DFT results

HSE06 hybrid DFT run on ordered In0.125Ga0.875P0.75As0.25 (space group Cm), Al dopant on a Ga site (AlGa) (site 4 of 7), with 14.3% aluminum finished: lattice parameter a = 25.85 Å, lattice parameter b = 3.941 Å, c-axis lattice parameter = 6.829 Å, doped-site bond distance d_avg, averaged over the 4 nearest neighbours = 2.390 Å, lattice volume change on a per-atom basis = 0.050 %
DFT (PBEsol) run on TaMn2Ga (space group Fm-3m) finished: lattice parameter a = 5.915 Å
r2SCAN meta-GGA run on arsenic monoselenide (AsSe) (space group Fm-3m) finished: lattice parameter a = 5.552 Å, volumetric mass density = 5.973 g/cm^3, mean NN distance = 2.776 Å, average bond length from Se to its 6 closest atoms = 2.776 Å [lab value: AsSe (monoclinic, P21/c): density = 4.811 g/cm³]
r2SCAN meta-GGA run on ordered Hf0.5Ti1.5CSe (space group P3m1), B dopant on a C site (BC) (next to 3 Hf and 3 Ti), substitution level 1/8 finished: lattice parameter a = 3.324 Å, c-axis lattice parameter = 11.84 Å, doped-site bond distance d_avg, averaged over the 6 nearest neighbours = 2.270 Å, lattice volume change on a per-atom basis = 0.660 %
DFT (PBEsol) run on K2CdN12 (space group C2/m) finished: lattice parameter a = 15.15 Å, lattice parameter b = 3.757 Å, c-axis lattice parameter = 8.947 Å
HSE06 hybrid DFT run on SrTl2SnCl6 (space group R3) finished: lattice parameter a = 7.803 Å, c-axis lattice parameter = 19.40 Å
r2SCAN meta-GGA run on Ni3CuAl4 (space group Pmmm), Ga substituting for Al (next to 8 Ni), 1 in 16 finished: lattice parameter a = 2.891 Å, lattice parameter b = 4.075 Å, c-axis lattice parameter = 8.152 Å, doped-site bond distance d_avg, averaged over the 8 nearest neighbours = 2.504 Å, lattice volume change on a per-atom basis = 0.074 %
HSE06 hybrid DFT run on RbSb (space group P2_1/c), S dopant on a Sb site (SSb) (8-fold site), substitution level 1/16 finished: lattice parameter a = 7.429 Å, lattice parameter b = 7.307 Å, c-axis lattice parameter = 13.91 Å, lattice volume change on a per-atom basis = 0.009 %
r2SCAN meta-GGA run on Sb3Se2 (space group C2/m) finished: lattice parameter a = 7.156 Å, lattice parameter b = 4.143 Å, c-axis lattice parameter = 10.19 Å, volumetric mass density = 6.086 g/cm^3, mean NN distance = 2.871 Å, average bond length from Se to its 6 closest atoms = 3.143 Å
DFT (PBEsol) run on Mn2Fe4Co3Ni3 (space group Pm), Ge dopant on a Ni site (GeNi) (site 2 of 3), substitution level 1/12 (remark: doubtful) finished: lattice parameter a = 4.912 Å, lattice parameter b = 2.456 Å, c-axis lattice parameter = 10.77 Å, doped-site bond distance d_avg, averaged over the 12 nearest neighbours = 2.509 Å, lattice volume change on a per-atom basis = 0.420 %
r2SCAN meta-GGA run on Ge13Si (space group R3) finished: lattice parameter a = 10.57 Å, c-axis lattice parameter = 9.792 Å
HSE06 hybrid DFT run on FrNa2Cu3P2 (space group R-3m) finished: lattice parameter a = 5.294 Å, c-axis lattice parameter = 23.93 Å, volumetric mass density = 4.473 g/cm^3, mean NN distance = 2.659 Å, average bond length from Cu to its 2 closest atoms = 2.265 Å
r2SCAN meta-GGA run on TaRu5Al4 (space group P4/mmm), Ir dopant on a Ru site (IrRu) (next to 4 Al, 6 Ru and 4 Ta), substitution level 1/20 finished: lattice parameter a = 3.044 Å, c-axis lattice parameter = 14.95 Å, doped-site bond distance d_avg, averaged over the 14 nearest neighbours = 2.834 Å, lattice volume change on a per-atom basis = 0.136 %
r2SCAN meta-GGA run on ordered Cd0.125Zn0.875S0.75Se0.25 (space group P1), As dopant on a Se site (AsSe) (next to 4 Zn), substitution level 1/4 finished: lattice parameter a = 3.858 Å, lattice parameter b = 6.784 Å, c-axis lattice parameter = 13.41 Å, doped-site bond distance d_avg, averaged over the 4 nearest neighbours = 2.404 Å, lattice volume change on a per-atom basis = -0.136 %
DFT (PBEsol) run on RhCoNiAl3 (space group P4mm), Pt dopant on a Rh site (PtRh), substitution level 1/4 finished: lattice parameter a = 2.900 Å, c-axis lattice parameter = 8.685 Å, doped-site bond distance d_avg, averaged over the 14 nearest neighbours = 2.734 Å, lattice volume change on a per-atom basis = 0.691 %
r2SCAN meta-GGA run on ordered Mg0.5Cd0.5S (space group P3m1), Mn dopant on a Cd site (MnCd) (site 2 of 3), substitution level 1/9 finished: lattice parameter a = 4.082 Å, c-axis lattice parameter = 19.81 Å, doped-site bond distance d_avg, averaged over the 4 nearest neighbours = 2.419 Å, lattice volume change on a per-atom basis = -0.864 %
DFT (PBEsol) run on RuPdGa2, (110) slab, thickness ≈ 9 Å finished: lattice parameter a = 4.311 Å, lattice parameter b = 5.934 Å, mean NN distance = 2.546 Å, vertical height h between the lowest and highest atoms = 6.648 Å
r2SCAN meta-GGA run on La3CBi (space group Pm-3m) finished: lattice parameter a = 5.225 Å, volumetric mass density = 7.422 g/cm^3, mean NN distance = 2.829 Å, average bond length from Bi to its 12 closest atoms = 3.695 Å
DFT (PBEsol) run on IrCo3Ag3Cu (space group P-4m2), Rh dopant on an Ir site (RhIr), substitution level 1/4 finished: lattice parameter a = 3.847 Å, c-axis lattice parameter = 7.234 Å, doped-site bond distance d_avg, averaged over the 12 nearest neighbours = 2.725 Å, lattice volume change on a per-atom basis = -0.116 %
r2SCAN meta-GGA run on Zr10Si7 (space group P-31m), W dopant on a Zr site (WZr) (site 1 of 3), substitution level 1/30 finished: lattice parameter a = 8.073 Å, c-axis lattice parameter = 5.640 Å, doped-site bond distance d_avg, averaged over the 8 nearest neighbours = 2.773 Å, lattice volume change on a per-atom basis = -1.150 %
DFT (PBEsol) run on GdZnAsO (space group P4/nmm) finished: lattice parameter a = 3.934 Å, c-axis lattice parameter = 8.782 Å, volumetric mass density = 7.661 g/cm^3, mean NN distance = 2.400 Å, shortest interatomic distance = 2.265 Å [lab value: a = 3.976, c = 8.892 Å (single crystal, single-crystal X-ray diffraction)]
r2SCAN meta-GGA run on Mn3GeSn2 (space group P6/mmm), Sb dopant on a Sn site (SbSn), substitution level 1/12 finished: lattice parameter a = 5.203 Å, c-axis lattice parameter = 4.614 Å, doped-site bond distance d_avg, averaged over the 9 nearest neighbours = 2.842 Å, lattice volume change on a per-atom basis = -0.042 %
r2SCAN meta-GGA run on ScAg2In4 (space group P4/mmm) finished: lattice parameter a = 4.670 Å, c-axis lattice parameter = 7.081 Å
HSE06 hybrid DFT run on CsKPdH4 (space group I-4m2) finished: lattice parameter a = 6.205 Å, c-axis lattice parameter = 8.203 Å, volumetric mass density = 2.970 g/cm^3, mean NN distance = 2.049 Å, shortest interatomic distance = 1.647 Å